Computed values

Compound & Space group & System & Method & Remark & Volume [Å³ per atom] & expt. \\
\hline
monoclinic Nb2 W5 & #12 & -0.5% (010) biaxial strain & PBE & - & 16.6 & - \\
orthorhombic Fe1 K1 Li2 O3 & #63 & - & PBE+U & - & 12.5 & - \\
La2Mg3Cd5 & Amm2 & - & PBEsol & - & 25.1 & - \\
fcc Ca & - & - & PBE & - & 42.2 & volume = 43.93 Å³/atom (298 K, diffraction) \\
orthorhombic Al1 Ga1 Li2 O4 & #20 & -2% (001) biaxial strain & SevenNet-0+D3(BJ) (machine-learned potential) & - & 10.7 & - \\
GaAl2N3 & Pm & - & PET-MAD-S 1.6 (machine-learned potential) & - & 10.8 & - \\
trigonal Ga1 In1 Sb2 & #156 & external pressure of 4.5 GPa & r2SCAN+D3(BJ) & - & 29.0 & - \\
B2 AuZn & #221 & - & LDA & - & 14.9 & volume = 15.48 Å³/atom (diffraction) \\
orthorhombic Al1 Ca1 Li1 P2 & #47 & -0.75% (001) biaxial strain & LDA & doubtful: it relaxed to a cell whose proportions differ from the given one's by over 8% & 22.4 & - \\
hcp La & - & +1.6% (0001) biaxial strain & r2SCAN & - & 38.8 & unstrained La (Fm-3m): volume = 37.30 Å³/atom (diffraction) \\
sigma-Ta₂Al & - & +1% [110] uniaxial strain & MACE-MPA-0 (machine-learned potential) & - & 17.2 & - \\
MgZn3O4 & I-42m & - & SevenNet-l3i5 (machine-learned potential) & - & 12.4 & - \\
cubic Cu3 Mg1 O4 & #215 & - & LDA & doubtful & 11.0 & - \\
monoclinic In1 Li1 O1 & #12 & - & rev-vdW-DF2 & - & 17.0 & - \\
In3GaN4 & P-43m & +3.6% biaxial strain in the (110) plane & GFN1-xTB (tight binding) & - & 16.8 & - \\
monoclinic Al1 O3 Sc1 & #8 & -2.4% [100] uniaxial strain & rigid-ion Morse (force field) & - & 10.5 & unstrained Al1 O3 Sc1 (Pnma): volume = 9.30 Å³/atom (293 K, diffraction) \\
rhombohedral Ge1 Pb1 S1 Te1 & #160 & - & revTPSS & - & 26.6 & - \\
trigonal Mo1 S1 Te3 Ti1 & #156 & - & rev-vdW-DF2 & - & 24.3 & - \\
cubic Ti1 V1 & #221 & - & PBE & doubtful & 15.2 & - \\
trigonal Ge1 Si2 Sn1 & #156 & +1.5% [11-20] uniaxial strain & LDA & - & 23.7 & - \\
trigonal Sb2 Sr1 Zn2 & #164 & +3% [11-20] uniaxial strain & RPBE & - & 29.9 & unstrained Sb2 Sr1 Zn2 (P-3m1): volume = 27.06 Å³/atom (diffraction) \\
Sn3C2Ge & I-4m2 & - & LDA & - & 19.0 & - \\
Pb3NSb & Pm-3m & - & PBE & - & 26.6 & - \\
InBN2 & P-6m2 & - & rev-vdW-DF2 & - & 15.2 & - \\
trigonal Mg1 Se2 Zn1 & #156 & - & r2SCAN+D3(BJ) & - & 24.1 & - \\
hexagonal Al3 Ni1 & #187 & - & MACE-MPA-0 (machine-learned potential) & - & 14.4 & - \\
trigonal Hf2 Se1 Te3 & #156 & - & PBE+D3(BJ) & - & 27.8 & - \\
TaNbTe5 & Pm & at 2 GPa & PET-OMAD-S (machine-learned potential) & - & 33.2 & - \\
monoclinic Cr1 O6 W1 & #11 & +1% (001) biaxial strain & rev-vdW-DF2 & - & 12.3 & - \\
NiAs-type PtBi & - & - & PBE & - & 23.7 & volume = 22.13 Å³/atom (diffraction) \\
GaAlAsSb & R3m & - & PET-OMAD-S (machine-learned potential) & - & 25.9 & - \\
wurtzite AlN & P63mc & - & r2SCAN+D3(BJ) & - & 10.4 & volume = 10.43 Å³/atom (diffraction) \\